Computed values

## LaAuAlGa5 in P4mm
DFT-r2SCAN results
cell volume per atom: 19.8 Å3/atom

## Nb2AlTiC4 in C2/m
PET-OMat-S (machine-learned potential) results
cell volume per atom: 10.7 Å3/atom

## Zr6N6TeS2 in P-31m
r²SCAN+SOC results
cell volume per atom: 15.4 Å3/atom

## IrMn3Hf4 in Pmmm
DFT-PBEsol results
cell volume per atom: 15.7 Å3/atom

## Al3Ga2PdLi3 in P-62m
BEEF-vdW results
cell volume per atom: 15.7 Å3/atom

## HgTl2Br4 in C2/m
DFT-PBEsol results
cell volume per atom: 32.9 Å3/atom

## Ta2HfC2 in Immm
DFT-r2SCAN results
cell volume per atom: 13.7 Å3/atom

## ZrSi2O6 in C2/c
rigid-ion Morse (force field) results
cell volume per atom: 12.6 Å3/atom

## KCN5O2 in Cc
SevenNet-l3i5 (machine-learned potential) results
cell volume per atom: 15.0 Å3/atom

## Ru3Nb2Y in P4/mmm
DFT-r2SCAN results
cell volume per atom: 17.3 Å3/atom

## CeCu2Si2 in I4/mmm
DFT-PBEsol results
cell volume per atom: 15.9 Å3/atom
experiment: volume = 16.59 Å³/atom (198 K, diffraction)

## Sm2O3 in P-3m1
DFT-r2SCAN results
cell volume per atom: 14.5 Å3/atom
experiment: Sm2O3 (C2/m): volume = 14.97 Å³/atom (diffraction)